compound & symmetry & system & functional & remark & result & lab value \\
\hline
Ba$_{2}$ScAsO$_{6}$ & Fm$\bar{3}$m, no. 225 & - & evGW0@r2SCAN & - & calculated band-gap energy 5.52 eV & - \\
Ag$_{3}$TaSSe$_{3}$ & R3m, no. 160 & - & PET-MAD-S 1.6+D3(BJ) (machine-learned potential) & - & ΔE$_{f}$ -0.46 eV/atom & - \\
ordered Hg$_{0.2}$Zn$_{0.8}$Se$_{0.8}$Te$_{0.2}$ & Imm2, no. 44 & - & PET-OMAD-S+D3(BJ) (machine-learned potential) & - & G$_{H}$ 22.52 GPa; Hill-averaged Young's modulus 60.31 GPa; ν$_{VRH}$ 0.339; v$_{L}$ (polycrystal) 3.826 km/s; speed of sound (shear waves, polycrystal) 1.890 km/s; Θ$_{D}$ (elastic) 219.5 K & - \\
LuOs2Al2B & P4/mmm & - & GGA-PBEsol & - & G$_{H}$ 96.39 GPa; Hill-averaged Young's modulus 244.3 GPa; elastic stiffness constant C$_{11}$ 428.8 GPa; elastic stiffness constant C$_{12}$ 94.16 GPa; elastic stiffness constant C$_{13}$ 68.74 GPa; elastic stiffness constant C$_{33}$ 287.2 GPa & - \\
zinc-blende Si$_{0.5}$Ge$_{0.5}$ & - & +1.5% biaxial strain in the (111) plane & HSEsol & - & calculated band-gap energy 0.96 eV & Si0.5Ge0.5 (alloy, amorphous): optical gap = 1.43 eV (film, hydrogenated a-Si,Ge:H, about 50 at.% Ge, magnetron sputtered, Tauc plot) \\
B4AlSb3As2 & Imm2 & - & GGA-PBEsol & - & ΔE$_{f}$ 0.29 eV/atom & - \\
K$_{3}$AlP$_{2}$ & Ibam, no. 72 & +1.6% biaxial strain in the (001) plane & vdW-DF-cx & - & strain energy 2.129 meV per atom; mean in-plane stress (negative in compression) 0.722 GPa & - \\
CaMg & Pm-3m & - & AM05 & - & atomic volume 30.5 Å^3/atom & - \\
BaPdBi$_{2}$ & Cmcm, no. 63 & - & HSE & - & calculated band-gap energy 0.00 eV & - \\
Cu$_{2}$HgSnS$_{2}$Se$_{2}$ & C2, no. 5 & - & HSE & - & CBM effective mass 0.08 m_e & - \\
2-manganese tetraphosphide & P$\bar{1}$, no. 2 & +1% biaxial strain in the (010) plane & HSE & - & a-axis length 5.121 Å; cell parameter along the b axis 5.775 Å; c-axis length 5.872 Å; ρ 4.095 g cm⁻³; avg. NN distance r$_{NN}$ 2.208 Å; shortest P–neighbor distance in the first coordination shell 2.186 Å & MnP4 (P-1): a = 5.861, b = 5.104, c = 5.836 Å (diffraction, on the paper's own axes); unstrained MnP4 (triclinic 2-layer (2L), P-1): density = 4.065 g/cm³ (298 K, X-ray density) \\
Be2CdZn3Te6 & P3m1 & - & HSE & - & atomic volume 27.7 Å^3/atom & - \\
Pd2PtSe6 & R-3 & - & r2SCAN+rVV10 & - & ΔE$_{f}$ -0.36 eV/atom & - \\
Ba$_{3}$Ca$_{2}$Bi$_{2}$O$_{2}$ & P$\bar{4}$m2, no. 115 & - & GGA-PBEsol & - & atomic volume 29.6 Å^3/atom & - \\
Cd$_{4}$Zn$_{2}$Se$_{2}$Te$_{3}$S & P1, no. 1 & -1% biaxial strain in the (100) plane & HSE & - & atomic volume 28.8 Å^3/atom & - \\
ordered GeSe$_{0.8}$Te$_{0.2}$ & I4/mmm, no. 139 & - & PET-MAD-S 1.6 (machine-learned potential) & without LO-TO splitting & highest phonon wavenumber at q = 0 (without LO–TO splitting) 169 cm^-1 & - \\
B11 TiCu & - & +2.4% biaxial strain in the (100) plane & HSE & without LO-TO splitting & highest phonon wavenumber at q = 0 (without LO–TO splitting) 309 cm^-1 & - \\
Ca$_{3}$S$_{2}$Se & Immm, no. 71 & - & LDA & - & atomic volume 22.4 Å^3/atom & - \\
zinc-blende magnesium selenide & - & -2.4% biaxial strain in the (111) plane & DD-RSH-CAM & - & calculated band-gap energy 4.30 eV & unstrained MgSe (zinc blende, F-43m): band gap = 4.05 eV (300 K) \\
ZrNi$_{2}$Si$_{2}$ & I4/mmm, no. 139 & at 5 GPa & WC & - & calculated band-gap energy 0.00 eV & - \\
magnesium silicon nitride (MgSiN$_{2}$) & Cm, no. 8 & - & BEEF-vdW & - & ΔE$_{f}$ -1.03 eV/atom & - \\
Pb$_{3}$Sn$_{2}$SeTe$_{4}$ & I4mm, no. 107 & +2.4% uniaxial strain along [100] & r²SCAN & - & strain energy 2.987 meV per atom; uniaxial stress (+ tensile, − compressive) 1.211 GPa & - \\
ordered InPSTe$_{2.5}$Se$_{0.5}$ & P1, no. 1 & -0.5% uniaxial strain along [010] & r²SCAN & doubtful & static dielectric constant κ 12.6 & - \\
Rb$_{2}$CdF$_{2}$Cl$_{2}$ & I4/mmm, no. 139 & - & r²SCAN & - & atomic volume 23.7 Å^3/atom & - \\
TaTiV$_{2}$N$_{4}$ & Pmm2, no. 25 & - & r2SCAN+SOC & - & ΔE$_{f}$ -1.38 eV/atom & - \\
NiCo$_{2}$SiGe & P$\bar{6}$m2, no. 187 & - & GGA-PBEsol & - & atomic volume 11.9 Å^3/atom & - \\
Sn$_{2}$NiF$_{6}$ & P$\bar{3}$, no. 147 & - & HSE & doubtful: it includes the strain energy of another functional's geometry & ΔE$_{f}$ -2.22 eV/atom & - \\
Sr2FeNbO6 & Fm-3m & - & r²SCAN & not the ground state; doubtful: two programs disagree under PBEsol & total magnetic moment per atom 0.50 Bohr magnetons per atom & - \\
AlB6N4P3 & R3m & +1.5% biaxial strain in the (0001) plane & SCAN & - & calculated band-gap energy 0.31 eV & - \\
TaPt & Amm2, no. 38 & - & LDA & doubtful: it includes the strain energy of another functional's geometry & ΔE$_{f}$ -0.52 eV/atom & - \\
Ni$_{2}$SnSb & P$\bar{6}$m2, no. 187 & +2.4% biaxial strain in the (0001) plane & AM05 & - & mean density of states in a window of roughly ±0.2 eV centred on E$_{F}$ 0.491 states/eV per atom; Fermi velocity averaged over the Fermi surface 6.669 10⁵ m/s; strain energy 12.42 meV per atom; mean in-plane stress (negative in compression) 5.029 GPa & - \\
MgB$_{2}$SiO$_{6}$ & R$\bar{3}$, no. 148 & - & r²SCAN & without LO-TO splitting & highest phonon wavenumber at q = 0 (without LO–TO splitting) 1266 cm^-1 & - \\